First-principles data

compound & symmetry & system & measured & method & remark & result \\
\hline
ordered PbSe0.2Te0.8 & C2/m, No. 12 & +3% biaxial strain in (010), no Poisson relaxation & - & LDA & - & strain energy Es 20.33 meV per atom; avg. in-plane stress (+ = tension) 3.178 GPa \\
B2NP & Pmc21, No. 26 & -3.6% biaxial strain in (100), no Poisson relaxation & - & PBEsol & - & strain energy Es 49.83 meV per atom; avg. in-plane stress (+ = tension) -27.64 GPa \\
ordered W0.75Mo0.25 & Fm-3m, No. 225 & - & - & PBEsol & - & λep 0.312; electron mean free path λ (300 K) 14.92 nm \\
Ca4AsSeSCl & I-4m2, No. 119 & -0.5% [100] uniaxial strain & - & PBEsol & - & mean atomic volume 24 Å3/atom \\
D022 VNi3 & I4/mmm & +1.5% biaxial strain in the (001) plane & - & r2SCAN+rVV10 & - & D(E) averaged from about 0.2 eV below to about 0.2 eV above EF 0.606 states/eV per atom; ⟨vF⟩ 2.893 10⁵ m/s; strain energy Es 4.788 meV per atom; avg. in-plane stress (+ = tension) 4.652 GPa \\
LiAg4F5 & I4/m, No. 87 & - & - & r2SCANh & - & mean atomic volume 13 Å3/atom \\
NiPt5Fe2 & I4/mmm, No. 139 & under biaxial strain of -3.6% in the (001) plane & - & LDA & - & net spin moment 1.0 Bohr magnetons per atom \\
Cu3Ge & Pm-3m & - & - & r2SCAN & - & room-temperature resistivity 6 micro-ohm cm \\
BaMnAs & P4/nmm, No. 129 & - & - & rVV10 & without LO-TO splitting & highest optical phonon frequency at Γ 269 cm⁻¹ \\
KLiZnTe2 & I-4m2 & - & - & PBEsol & - & static dielectric constant ε0 13 \\
Au2CuSn & R3m, No. 160 & under biaxial strain of -0.5% in the (10-10) plane & - & HSE06 & - & mean atomic volume 19 Å3/atom \\
BeCuInSe3 & Cm, No. 8 & - & - & PBEsol & - & ΔHf -0.5 eV per atom \\
ordered In0.25Al0.75Sb & Cm, No. 8 & - & - & r2SCAN & - & ΔHf -0.3 eV per atom \\
orthorhombic LaTaO4 & - & -1% [010] uniaxial strain & unstrained LaTaO4 (monoclinic P21/c): electronic permittivity 4.63 (ceramic, 300 K, infrared reflectivity fit) & r2SCAN+D3(BJ) & - & one-third of the trace of the high-frequency dielectric tensor 4.700; long-wavelength index of refraction (isotropic average) 2.168 \\
ScAlPAs & P-4m2 & - & - & HSE06 & - & calculated smallest valence-to-conduction band gap at the same k-point 2.145 eV \\
ScGaAlN3 & P3m1 & - & - & OFR2 & - & ΔHf -1.2 eV per atom \\
InAl2NP2 & Imm2, No. 44 & 2 GPa & - & MN15 & - & calculated smallest valence-to-conduction band gap at the same k-point 3.260 eV \\
Pb4CdS3Se2 & I4mm, No. 107 & - & - & SevenNet-0 (machine-learned potential) & without LO-TO splitting & highest optical phonon frequency at Γ 217 cm⁻¹ \\
Ag2CdSnS2Se2 & Fmm2 & - & - & BEEF-vdW & - & ΔHf -0.4 eV per atom \\
Be3N2 & P63/mmc, No. 194 & - & - & r2SCAN & doubtful: two programs disagree under PBEsol & mean phonon thermal conductivity κph at a temperature of 300 K 24.65 W/m-K; phonon thermal conductivity κph in the plane normal to c at 300 K 23.64 W/m-K; average κL at 300 K (isotopically pure) 24.66 W/m-K \\
Rb3SeO4H & P-43m, No. 215 & - & - & MACE-MPA-0 (machine-learned potential) & - & mean atomic volume 22 Å3/atom \\
Ti4PAsBiSb & P2/m, No. 10 & - & - & vdW-DF3-opt1 & - & D(E) averaged from about 0.2 eV below to about 0.2 eV above EF 0.648 states/eV per atom \\
PtPd2Si2 & P4/mbm & - & - & MACE-MPA-0 (machine-learned potential) & - & ΔHf -0.5 eV per atom \\
In2GaBAs4 & Pmm2 & - & - & PET-OMAD-S (machine-learned potential) & - & mean atomic volume 23 Å3/atom \\